Calculated properties

Experimentally, MgSO4 (Cmcm) has a density of 2.93 g/cm³. MgSO4 (space group I-42m) was studied in hybrid DFT (HSE06), where its theoretical Eg^dir equals 7.88 eV and its D_calc equals 2.81 g/cm³.

Cs1 Pa1 Se3 (space group Pm-3m, no. 221) (element: Cs) was studied in r²SCAN+rVV10, harmonic, where its softest optical mode frequency at the Γ point (r2SCAN, negative for an unstable mode) equals 58 cm-1, its highest zone-centre mode frequency from r²SCAN, neglecting LO–TO splitting equals 185 cm-1, its r2SCAN frequency of the softest cell-doubling mode (imaginary shown as negative) equals 29 cm-1, its r2SCAN imaginary soft-mode frequency (most negative value, 0 if none) equals 0 cm-1, its max. phonon freq. (r2SCAN) equals 264 cm-1 and its r²SCAN mean phonon frequency equals 100 cm-1.

Ge1 Ti9 (space group Cmcm, no. 63) was studied in DFT (r2SCAN), where its theoretical bandgap energy equals 0.0 eV.

GdAg2Si2 (space group I4/mmm) was studied in DFT (r2SCAN), where its G equals 59.4 GPa and its modulus of elasticity equals 150 GPa.

Ga3 Mg2 Zn1 (space group P63/mmc, no. 194) was studied in DFT (LDA), where its D_calc equals 5.24 g/cm³ and its N(EF) equals 0.35 per eV per atom.

CsGaTe2 (space group C2/c) was studied in r²SCAN+rVV10, where its bulk modulus B0 equals 14 GPa.

In experiments on Na2 O3 Pt1 (C2/c), the volume is 11.23 Å³/atom (diffraction). Within DFT (r2SCAN), Na2 O3 Pt1 (space group C2/m, no. 12) is found to have a mean atomic volume of 11 Å3/atom.

F6 Rb1 V1 (space group R-3m, no. 166) was studied in hybrid DFT (HSE06), where its theoretical Eg^dir equals 4.97 eV.

Within HSE06 with spin-orbit coupling, Br1 Cl3 Ge2 Y4 (space group Pm, no. 6) is found to have an Eg,dir − Eg (HSE06+SOC) of 0.03 eV and a decrease in the HSE06 bandgap on including SOC of 0.05 eV.

elpasolite Cs2KAlF6 (space group Fm-3m, no. 225) was studied in r²SCAN0, where its mean atomic volume equals 17 Å3/atom.

Within DFT (r2SCAN), Cs3Cu3Se4 (space group Immm) (no spin) is found to have an E_f of -0.7 eV per atom.

Cr1 Na1 P2 S6 (space group Fdd2, no. 43) was studied in DFT (r2SCAN), where its maximum magnetic moment on an individual atom equals 2.75 μB, its magnetisation μ0M equals 0.15 T and its FM stabilisation energy against the most favourable competing order equals 2 meV per magnetic atom.